First-principles data

Within PBEsol, a (100) slab of orthorhombic ruthenium diboride (d_slab = 11.4 Å) is found to have a mean distance to the nearest neighbour of 1.897 Å, a distance between the film's outermost nuclei of 9.832 Å and a shortest distance between two atoms of 1.705 Å.

Within PBE, a (100)-oriented film of ordered Ta0.8Nb0.2C (~9 Å slab cut parallel to the {211} planes of the cubic parent structure) is found to have a lattice constant a of 3.164 Å, a lattice constant b of 7.758 Å, a mean distance to the nearest neighbour of 2.112 Å and a height between the outermost atoms of 7.903 Å.

Within PBE+D3(BJ), Bi substituting for Sn in ZrSnSe3Te [P3m1] (1 in 4) is found to have a substitution energy of 0.80 eV.

Within PBEsol, cadmium-site gallium (GaCd) (next to 4 S) in Cd2Zn2S3Se [No. 8] (substituted fraction x = 1/8) is found to have a lattice constant a of 14.87 Å, a lattice constant b of 3.974 Å, a lattice constant c of 6.891 Å, a mean distance from the doped site to its 4 nearest neighbours of 2.420 Å and a change in volume per atom of -0.274 %.

A 2D form of germanium telluride was studied in PBE, where its ionization potential equals 4.29 eV.

Within PBE, cobalt aluminide [No. 166] is found to have a Drude plasma energy (mean over directions) of 3.968 eV, a Drude plasma energy (in the basal plane) of 3.998 eV, a Drude plasma energy (along c) of 3.906 eV, a resistivity times mean free path, ρλ (mean over directions) of 17.19 10⁻¹⁶ Ω m², a resistivity times mean free path, ρλ (in the basal plane) of 16.99 10⁻¹⁶ Ω m² and a resistivity times mean free path, ρλ (along c) of 17.59 10⁻¹⁶ Ω m².

Within LDA, a 2D form of TaAsBr [No. 160] (1-layer slab) is found to have a density of states within about 0.2 eV of the Fermi level of 1.031 states/eV per atom.

Sb2SeTe2 [P1] was studied in PBE+D3(BJ), where its lattice constant a equals 4.189 Å, its lattice constant b equals 7.256 Å and its lattice constant c equals 10.08 Å.

ordered Cd0.8Hg0.2Te [No. 82] was studied in Stillinger-Weber (force field), where its volume equals 33.9 Å³/atom.

WMoSeTeS2 [No. 156] was studied in r2SCAN+rVV10, where its volume equals 20.4 Å³/atom.

Within LDA, a 2D form of InTaS2Se2 [No. 6] (1-layer slab) (remark: doubtful) is found to have an ionization potential of 5.81 eV.

As measured, RbBe2BO3F2 (R32) has an optical gap of 8.18 eV (UV absorption edge). Within PW91, RbBe2BO3F2 [No. 155] is found to have a computed widest gap near the Fermi level of 6.000 eV and a computed gap between filled and empty levels of 6.000 eV.

Within PBEsol, ordered Ga0.5Al1.5O3 [No. 146] is found to have a mean electronic relative permittivity of 3.519, a long-wavelength refractive index (mean over directions) of 1.876 and a birefringence (extraordinary less ordinary index) of -0.017.

Within PBEsol0, a (010) slab of In3Ga3Sb2As4 [No. 8] (d_slab = 19.2 Å) is found to have an electron affinity of 3.83 eV.

Within r2SCAN, a (110) slab of B20 PtAl [No. 198] (d_slab = 6.9 Å) is found to have a density of states within about 0.2 eV of the Fermi level of 0.428 states/eV per atom.

Within PBE0@PBE, a (11-20) slab of AlBN2 [No. 156] (d_slab = 8.6 Å) is found to have a computed band gap of 4.62 eV.

A (11-20) slab of AuAg [No. 187] (d_slab = 4.4 Å) was studied in PBE, where its density of states within about 0.2 eV of the Fermi level equals 0.276 states/eV per atom.

Experimentally, bulk TiO2 (rutile, P42/mnm) has a smallest direct gap of 3.2 eV. Within PBE+U, a (001) slab of rutile (titanium dioxide) (d_slab = 4.4 Å) is found to have a computed smallest direct gap of 2.114 eV.

Li2LuBiS4 [No. 12] was studied in PBEsol, where its bulk modulus equals 51 GPa.

In experiments on Al2O3 (hR10, R-3c), the band gap is 8.7 eV (ceramic, >99% purity). Within r2SCAN0, alumina [No. 60] is found to have a computed widest gap near the Fermi level of 8.454 eV and a computed gap between filled and empty levels of 8.454 eV.

Within PBE, a neutral tellurium-site vacancy (VTe) in Ti5Te4 [No. 87] (supercell of 27 atoms) is found to have a mean outward shift of the defect site's first shell of neighbours of 0.013 Å and a largest shift of a host atom of 0.098 Å.

Sb substituting for Te in Cd2SeTe [R3m] (under -2.4% of biaxial strain in the (0001) plane ({111} on the underlying cubic axes), 1 in 7) was studied in LDA, where its computed gap between filled and empty levels equals 0.000 eV.

The (11-20) surface of hexagonal La2O2S [P-3m1] (4.1 Å film) was studied in PBE+D3, where its electron affinity equals 1.73 eV.

The (100) surface of FeB-type TiSi [Pnma] (16.3 Å film) was studied in PBE, where its surface energy equals 2.33 J/m2.

alpha-diniobium carbide [No. 62] was studied in WC, where its density of states within about 0.4 eV of the Fermi level equals 0.450 states/eV per atom.

Within optB86b-vdW, a (001) slab of B19 WIr [No. 51] (d_slab = 9.7 Å) is found to have a work function of 5.33 eV.

A 2D form of vanadium diselenide (at an in-plane biaxial strain of +1.5%) was studied in PBEsol (remark: not the ground state), where its lattice constant a equals 3.314 Å and its height between the outermost atoms equals 3.122 Å.

Within PBEsol, a (10-10) slab of C14 ScOs2 (d_slab = 8.9 Å) is found to have a surface energy of 2.73 J/m2.

MgFeB4 [P6/mmm] was studied in SevenNet-l3i5 (machine-learned potential), where its elastic constant C44 equals 35.02 GPa.

Within HSE06, BiSc3Se2Te4 [No. 6] is found to have a computed band gap of 1.64 eV.

Experimentally, bulk ZnS0.5Te0.5 (alloy) has a band gap of 2.36 eV. Within HSE03, a (11-20) slab of ordered ZnS0.5Te0.5 [No. 156] (d_slab = 8.1 Å) is found to have a computed band gap of 2.76 eV.

SnSi11 [No. 5] was studied in MACE-MPA-0 (machine-learned potential), where its volume equals 21.6 Å³/atom.